First-principles data

Q: What does rSCAN give for orthorhombic ordered Sn0.25Ge0.5Si0.25O2 (Imm2) (at 4 GPa)?
A: The mean electron effective mass is 0.29 electron masses.

Q: What does DFT-PBEsol give for a free-standing 2D crystal of ordered W0.25Mo0.75Se0.25Te1.75 (+1% biaxial strain in its plane) (remark: doubtful)?
A: The work function is 4.57 eV.

Q: What does rigid-ion Morse (force field) give for theta-Al2O3 (C2/m) (-4.5% biaxial strain in the (001) plane)?
A: The volume is 8.5 Å³ per atom.
Measurements on unstrained Al2O3 (C2/m) find a volume of 9.37 Å³/atom (diffraction).

Q: What does PET-OMAD-S (machine-learned potential) give for ScAlO3 (R32) (+0.5% uniaxial strain along [0001])?
A: The volume is 10.1 Å³ per atom.
Measurements on unstrained ScAlO3 (Pnma) find a volume of 9.30 Å³/atom (293 K, diffraction).

Task: estimate the LAK result for t-zirconium dioxide.
Answer: volume 11.7 Å³ per atom
In the lab, it shows a volume of 11.13 Å³/atom (diffraction).

Task: estimate the DFT-PBEsol result for tetragonal ordered Hf0.5Zr0.25Ti0.25O2 (P-42m) (-0.75% biaxial strain in the (001) plane).
Answer: energy relative to the unstrained cell 1.699 meV/atom and mean in-plane stress, positive in tension -3.436 GPa

Q: What does DFT-PBE give for Sr2IrO4 (I4/mmm) (at 6 GPa)?
A: The volume is 13.7 Å³ per atom.
When Sr2IrO4 (I41/acd) at ambient pressure is measured, the volume is 13.89 Å³/atom (diffraction).

Q: What does MACE-MPA-0+D3(BJ) (machine-learned potential) give for δ-HAlO2 (Pnnm)?
A: The volume is 7.0 Å³ per atom.
In the lab, HAlO2 (Pnma) shows a volume of 7.37 Å³/atom (diffraction).

Q: What does DFT-PBE give for MgCu2Se2 (P-4m2) (+1% uniaxial strain along [100])?
A: The volume is 20.3 Å³ per atom.

Q: What does PBE+U give for monoclinic Mn2As3O10 (P2_1/m)?
A: The net magnetic moment is 0.60 μB per atom.

Q: What does MEAM (force field) give for MnFeNi2 (Cmmm)?
A: The shear modulus (Hill average) is 63.98 GPa, the Young's modulus (Hill average) is 170.4 GPa, the Poisson's ratio (Hill average) is 0.332, the longitudinal speed of sound in a polycrystal is 5.579 km/s, the transverse speed of sound in a polycrystal is 2.798 km/s and the elastic Debye temperature is 412.9 K.

Q: What does DFT-PBE give for wurtzite zinc sulphide (P6_3mc)?
A: The calculated smallest direct gap is 2.076 eV.
In the lab, it shows a band gap of 3.91 eV (2H, 2 K, gap at Gamma).

Q: What does DFT-r2SCAN give for monoclinic Ti4Mo3N7 (C2/m) (on the lattice of Zr3Ti4N7)?
A: The density of states within about 0.4 eV of the Fermi level is 0.400 states/eV per atom.

Task: estimate the DFT (LDA) result for a free-standing 2D crystal of ordered WS1.5Se0.5 (+2% uniaxial strain along a shortest lattice vector) (remark: doubtful).
Answer: ionization potential 5.45 eV

Q: What does revTPSS give for hexagonal molybdenum phosphide (P6_3/mmc) (started as NiAs type)?
A: The density of states within about 0.2 eV of the Fermi level is 0.420 states/eV per atom and the mean Fermi velocity is 6.011 10⁵ m/s.

Q: What does PET-OMAD-S (machine-learned potential) give for ZrTaNbSi6 (P2) (remark: without LO-TO splitting)?
A: The highest zone-center phonon frequency is 375 cm⁻¹.

Q: What does MACE-MPA-0 (machine-learned potential) give for orthorhombic ordered Sn0.5Ge0.5 (Imm2)?
A: The volume is 29.1 Å³ per atom.

Task: estimate the DFT-PBE result for SnCO4 (I-4) (+2.4% biaxial strain in the (001) plane, other dimensions held).
Answer: energy relative to the unstrained cell 3.196 meV/atom and mean in-plane stress, positive in tension 2.025 GPa

Task: estimate the rev-vdW-DF2 result for cubic ordered Y3Al0.5Ga0.5C (Fm-3m).
Answer: volume 23.0 Å³ per atom

Task: estimate the DFT-PBEsol result for monoclinic Nb2TaK3O9 (Cm) (-1% biaxial strain in the (100) plane).
Answer: mean electron effective mass 0.43 electron masses

Task: estimate the PET-OMAD-S (machine-learned potential) result for cubic lithia (Pn-3m) (remark: doubtful: the cell is unstable against strain in DFT).
Answer: shear modulus (Hill average) 13.17 GPa, Young's modulus (Hill average) 36.39 GPa, elastic constant C11 55.64 GPa, elastic constant C12 49.25 GPa, elastic constant C44 30.27 GPa and Poisson's ratio (Hill average) 0.382
Measurements on Li2O (Fm-3m) find a Young's modulus of 140 GPa (ceramic).

Task: estimate the MACE-MPA-0 (machine-learned potential) result for monoclinic zinc pyroarsenate (C2/m) (+2.4% biaxial strain in the (010) plane).
Answer: energy relative to the unstrained cell 6.667 meV/atom and mean in-plane stress, positive in tension 3.528 GPa

Task: estimate the DFT-PBEsol result for orthorhombic NbSe2F (Amm2) (at 8 GPa).
Answer: longest distance from Se to its first shell of neighbours 2.436 Å and change in volume -12.93 %

Q: What does DFT-PBE give for Ni2SiGe (Pmc21) (-1.5% uniaxial strain along [010])?
A: The longest distance from Ge to its first shell of neighbours is 2.453 Å and the mean transverse strain is 0.445 %.